Computed values

According to r²SCAN, Zr3Zn3N (space group Fd-3m, #227) has a V/N of 15.7 Å^3/atom.
According to r²SCAN, perovskite LaWN3 has a V/N of 13.0 Å^3/atom.
According to r²SCAN, TaNiSi (space group Pnma, #62) has a V/N of 13.2 Å^3/atom.
At the r²SCAN level, C16 CuAl2 shows a V/N of 14.4 Å^3/atom. When CuAl2 (I4/mcm) is measured, the volume is 14.96 Å³/atom (diffraction).
According to r²SCAN, ScSe5 (space group Cmcm, #63) has a V/N of 27.0 Å^3/atom.
According to r2SCAN+rVV10, InGeSe (space group R-3m) has a V/N of 27.3 Å^3/atom.
At the r²SCAN level, CoNiSi4 (space group R-3m) shows a V/N of 12.7 Å^3/atom.
According to r2SCAN+rVV10, CrO3 (space group Ama2, #40) has a V/N of 13.7 Å^3/atom. In experiments on it, the volume is 14.71 Å³/atom (diffraction).
According to r2SCAN+rVV10, glaserite-type K3Na(SeO4)2 (space group P-3m1, #164) has a V/N of 15.3 Å^3/atom. When K3Na(SeO4)2 (P-3m1) is measured, the volume is 16.29 Å³/atom (diffraction).
According to r²SCAN, MnFe3Si4 (space group R3, #146) has a V/N of 11.1 Å^3/atom.
At the r²SCAN level, Cs2Au3Bi4 (space group Fmmm, #69) shows a V/N of 37.4 Å^3/atom.
At the r²SCAN level, TaIr (space group Pmma, #51) shows a V/N of 15.8 Å^3/atom. In experiments on it, the volume is 15.47 Å³/atom (diffraction).
At the r²SCAN level, Ti2NbAl5 (space group I4/mmm) shows a V/N of 15.9 Å^3/atom.
At the r²SCAN level, GeSi7 (space group R3m, #160) shows a V/N of 20.4 Å^3/atom.
At the r²SCAN level, Y3InO6 (space group Ia-3) shows a V/N of 14.5 Å^3/atom.
According to r²SCAN, CuSc2Se4 (space group Fd-3m, #227) has a V/N of 23.0 Å^3/atom.